Simulation summary

Neutral antisite copper on the zinc sublattice in ZnCu2Ni (space group P4/mmm, No. 123) (referenced to the elemental phases, 32 atoms per supercell, biaxial ε_∥ = -1.6% in (001)) was studied in RPBE (remark: doubtful: it includes the strain energy of another functional's geometry), where its E_f equals 0.43 eV.
Within DFT-PBEsol, the (100) surface of t-hafnium dioxide (10.8 Å thick layer) is found to have a CBM depth below vacuum of 2.14 eV. Experiment gives HfO2 (phase not stated) an electron affinity of 2.7 eV.
Ti2Zr (space group P-6m2, No. 187) was studied in PET-OMAD-S (machine-learned potential), where its mean atomic volume equals 18.3 A^3/atom.
Within vdW-DF-cx, rhombohedral bismuth iron oxide (space group R3c, No. 161) is found to have a calculated largest E_g near the Fermi energy of 0.991 eV and a calculated gap between the highest occupied and lowest unoccupied levels of 0.991 eV.
Within EAM (force field), the (100) surface of Al6Cu (space group C2/m, No. 12) (8.9 Å thick layer) is found to have a surface energy σ of 1.12 J m-2.
A sheet of ordered W0.5Mo0.5O3 (space group Amm2, No. 38) (2-layer) was studied in r2SCAN+rVV10 (remark: doubtful: the smearing may have much effect on the result), where its E_vac − E_VBM equals 9.01 eV.
The (001) surface of orthorhombic tungsten hemicarbide (10.4 Å thick layer) was studied in DFT-PBEsol, where its surface energy σ equals 3.77 J m-2.
Within rSCAN, the (110) surface of ordered K0.5Na0.5H (space group P4/mmm, No. 123) (10.3 Å thick layer) is found to have a CBM depth below vacuum of 0.70 eV.
Substitutional nitrogen on the carbon site in Hf2CSn MAX phase (space group P63/mmc, No. 194) (12.5% N doping) was studied in DFT-PBEsol, where its electronic density of states near the Fermi level (within about 0.4 eV) equals 0.345 states/eV per atom.
The (001) surface of titanium(III) nitride (4.2 Å thick layer) was studied in DFT (LDA), where its electronic density of states near the Fermi level (within about 0.2 eV) equals 0.507 states/eV per atom.
The (100) surface of TaRuO4 (space group Cmmm) (9.6 Å film) was studied in DFT-PBE, where its electronic density of states near the Fermi level (within about 0.2 eV) equals 0.749 states/eV per atom.
Within DFT-PBEsol, P substituting for B in YRu3B2 (space group P6/mmm) (16.7% P) is found to have an electronic density of states near the Fermi level (within about 0.4 eV) of 0.571 states/eV per atom.
Within DFT-PBE, the (110) surface of tetragonal AGS (6.1 Å thick layer) is found to have an E_vac − E_VBM of 5.99 eV.
Within DFT-PBEsol, the (001) surface of MnP-type NiSi (space group Pnma) (11.0 Å film) is found to have an electron work function of 4.47 eV. Measurements on NiSi (Pnma) find a work function of 4.84 eV.
MgCaGe4O10 (space group P1, No. 1) was studied in rigid-ion Morse (force field), where its elastic Debye temperature θ_D equals 580.1 K.
Within DFT-r2SCAN, In2GaAl2P2As3 (space group Pm) is found to have an average electron effective mass of 0.10 m_0.
A (001) film of molybdenum digermanide (around 12 angstroms thick, outermost germanium swapped out for aluminum) was studied in PBEsol+SOC, where its electronic density of states near the Fermi level (within about 0.2 eV) equals 0.769 states/eV per atom.
In3AlO6 (space group R3) was studied in AM05, where its ΔE_f equals -1.89 eV per atom.
Within revPBE, a neutral Bi-on-Te antisite (next to 3 Bi and 3 Sb) in a sheet of BiSbTe3 (20-atom cell, from the pure elements) (remark: doubtful: it includes the strain energy of another functional's geometry) is found to have an E_f of 1.37 eV.
The (10-10) surface of wurtzite CdSe (space group P63mc) (3.7 Å film) was studied in DFT-PBEsol, where its E_vac − E_VBM equals 5.61 eV. In the lab, CdSe (P63mc) shows an ionisation energy of 6.62 eV (photoemission).
The (10-10) surface of wurtzite indium monoantimonide (8.1 Å thick layer) was studied in MACE-MPA-0 (machine-learned potential), where its surface energy σ equals 0.36 J m-2.
Within rev-vdW-DF2, a sheet of H2FeO2 (space group P-3m1) (1 layer) is found to have an electron work function of 2.01 eV.
cubic perovskite CsCaCl3 (space group Pm-3m) was studied in DFT-PBE, where its a-axis length equals 5.465 Å, its calculated density equals 2.841 g/cm^3, its average nearest-neighbour interatomic distance equals 2.959 Å and its mean interatomic distance between chlorine and its 2 nearest neighbouring atoms equals 2.733 Å. Experiment gives it a = 5.396 Å (perovskite) and a density of 2.9 g/cm³.
Within DFT-PBE, the (010) surface of TiTaO4 (space group Cmmm, No. 65) (6.8 Å thick layer) is found to have an electron work function of 3.98 eV.